Simulation summary

| crystal | space group | case | functional | calculated band gap [eV] | experiment |
|---|---|---|---|---|---|
| Zn3InScO6 | R3m, rhombohedral | - | HSE03 | 2.8 | - |
| IrPt5GeSi5 | Pm, monoclinic | - | PBEsol | 0.0 | - |
| 3R-LaCuO2 | - | - | HSE06 | 3.9 | - |
| r-boron nitride | - | - | GW (G₀W₀@PBE) | 5.7 | optical gap 5.95 eV (3-layer polytype, 8 K, micro-photoluminescence) |
| K3Cl2I | P-6m2, hexagonal | at 6 GPa | r2SCAN | 4.1 | - |
| ordered In0.75Ga0.25N | Pm, monoclinic | - | PBEsol0 | 1.7 | - |
| NaLaSn2O6 | Fm-3m, cubic | at 2.5 GPa | r2SCAN | 2.7 | - |
| PbGeO2 | P4/nmm | - | HSE06@PBE | 2.0 | - |